{"compound": "Al2Cu2S2SeTe", "space_group": "Cm", "system": "at the lattice parameters of Sc2Cu2S2TeSe", "method": "HSE", "computed smallest direct gap [eV]": 1.537}
{"compound": "Al5As5GaP", "space_group": "P3m1", "system": "(0001) in-plane biaxial strain of +2.4%, no out-of-plane cell relaxation", "method": "DD-r2SCANH", "computed smallest direct gap [eV]": 2.011}
{"compound": "c-BN", "system": "uniaxial [111] strain of +2.4%", "method": "GGA-PBEsol", "computed smallest direct gap [eV]": 8.054, "experiment": "BN (hexagonal (h-BN), P63/mmc): smallest direct gap = 6.45 eV (film, doped, 300 K, photocurrent excitation spectroscopy)"}
{"compound": "ordered Cs0.5Rb1.5Se", "space_group": "P-4m2", "system": "at the lattice parameters of CsRb3S2", "method": "r²SCAN", "computed smallest direct gap [eV]": 2.346}
{"compound": "Pb2HgZnTe4", "space_group": "Pmm2", "method": "HSE", "computed smallest direct gap [eV]": 0.600}
{"compound": "cubic antiperovskite Mg3NSb", "system": "under an applied pressure of 4 GPa", "method": "HLE17", "computed smallest direct gap [eV]": 1.571, "experiment": "Mg3NSb (Pm-3m): smallest direct gap = 1.3 eV (film, 295 K, optical absorption onset)"}
{"compound": "8H-SZn", "system": "under an applied pressure of 6 GPa", "method": "DD-RSH-CAM", "computed smallest direct gap [eV]": 4.428, "experiment": "SZn (8H, P63mc) at ambient pressure: band gap = 3.83 eV"}
{"compound": "BeCl3Rb", "space_group": "Cmc21", "system": "uniaxial [001] strain of +2.4%", "method": "HISS", "computed smallest direct gap [eV]": 7.454}
{"compound": "S5SeSn3", "space_group": "R3", "method": "r2SCANh", "computed smallest direct gap [eV]": 2.276}
{"compound": "SbAsO4", "space_group": "I41md", "system": "on the lattice of RuAsO4", "method": "HSE", "computed smallest direct gap [eV]": 3.279}
{"compound": "Br2CdH4O2", "space_group": "C2/m", "method": "HSE", "computed smallest direct gap [eV]": 4.470}
{"compound": "AsLi3SSe3", "space_group": "Cm", "method": "GGA-PBEsol", "computed smallest direct gap [eV]": 1.497}
{"compound": "O3SrZr", "space_group": "Pnma", "system": "biaxially strained by +1% in the (001) plane", "method": "GW (G0W0@r2SCAN)", "computed smallest direct gap [eV]": 5.469}
{"compound": "Cd3ZnSe4", "space_group": "P-43m", "method": "GGA-PBEsol", "computed smallest direct gap [eV]": 0.593}
{"compound": "ordered MgSe0.25Te0.75", "space_group": "R3m", "system": "biaxially strained by -0.8% in the (0001) plane", "method": "DSH", "computed smallest direct gap [eV]": 3.533}
{"compound": "SrCuBiTe3", "space_group": "P21/m", "method": "HSE", "computed smallest direct gap [eV]": 1.386}
{"compound": "ordered In0.6Al0.4As", "space_group": "R3m", "system": "under an applied pressure of 3 GPa", "method": "r²SCAN", "computed smallest direct gap [eV]": 0.953}
{"compound": "Cd6HgTe7", "space_group": "R3m", "method": "SCAN", "computed smallest direct gap [eV]": 0.362}
{"compound": "BaMgTe2", "space_group": "R-3m", "method": "r²SCAN", "computed smallest direct gap [eV]": 2.360}
{"compound": "Hg3S7Zn4", "space_group": "I-4m2", "method": "r2SCANh+SOC", "computed smallest direct gap [eV]": 1.660}
{"compound": "GaLi2O4Sc", "space_group": "I-4", "method": "HSEsol", "computed smallest direct gap [eV]": 6.179, "shear modulus (Hill average) [GPa]": 35.59, "Young's modulus (Hill average) [GPa]": 94.08, "elastic constant C11 [GPa]": 100.2, "elastic constant C12 [GPa]": 73.19, "elastic constant C13 [GPa]": 80.14}
{"compound": "cubic antiperovskite Ca3NSb", "system": "under an applied pressure of 3 GPa", "method": "GW (G0W0@PBE)", "computed smallest direct gap [eV]": 0.877}
{"compound": "Au2Se3Si", "space_group": "Cmc21", "system": "at the lattice parameters of Au2SiS3", "method": "r2SCAN+D3(BJ)", "computed smallest direct gap [eV]": 1.136}
{"compound": "NO3Sr2Ta", "space_group": "Cmcm", "method": "HSE03", "computed smallest direct gap [eV]": 1.814}